DFT results

Q: What does PET-MAD-S 1.6 (machine-learned potential) give for ordered Sn0.5Ge0.25Si0.25 (#160)?
A: The formation energy is 0.08 eV per atom.

Q: What does DFT (PBEsol) give for ordered Cd0.1Hg0.7Zn0.2Te (#1)?
A: The energy of mixing from Cd4ZnTe5 and Hg4ZnTe5 in the Cm structure is 1.338 meV/atom.

Task: estimate the PBE0@PBE result for a nanosheet of LiO4I (#88) (5-layer).
Answer: ionization energy 10.31 eV

Task: estimate the PBE+D3(BJ) result for a sheet of SnSSe (C2/m) (3 layers).
Answer: calculated smallest direct gap 1.011 eV

Task: estimate the r2SCAN meta-GGA result for V substituting for Ge in NaLiGeTeO6 (R3) (1 in 4).
Answer: calculated widest gap near the Fermi level 2.027 eV and calculated gap between filled and empty levels 1.076 eV

Q: What does PBE0@PBE give for zinc-blende gallium(III) nitride(110) surface (#216) (d_slab = 9.5 Å)?
A: The calculated smallest direct gap is 3.493 eV.
Experimentally, bulk GaN (zincblende, F-43m) has a band gap of 3.3 eV (0 K, direct).

Q: What does r2SCAN meta-GGA give for a (001) surface slab of barium orthostannate (≈13 Å thick, Ba → Sr substitution at the outermost Ba sites)?
A: The ionization energy is 4.78 eV.

Q: What does r²SCAN+rVV10 give for Mo3S4SeTe (Cm)?
A: The electron effective mass is 0.63 electron masses.

Task: estimate the PET-OMat-S+D3(BJ) (machine-learned potential) result for RbInBr4 (#14).
Answer: volume 34.4 Å³ per atom

Task: estimate the HSE06@PBE result for pyrite-type CdSe2 (#205).
Answer: calculated widest gap near the Fermi level 1.370 eV and calculated gap between filled and empty levels 1.370 eV

Q: What does DFT (PBEsol) give for S(Sn)^{0} in a sheet of tin(IV) sulfide (periodic cell with 36 atoms)?
A: The electron affinity is 5.28 eV.

Q: What does r²SCAN+D3(BJ) give for a nanosheet of WSSe (#156) (4-layer) (remark: doubtful: the gap is so narrow that the bands may be crossed or inverted)?
A: The calculated smallest direct gap is 0.610 eV.
In experiments on WSSe (alloy, P63/mmc), the optical gap is 1.77 eV (1 layer, micro-photoluminescence peak).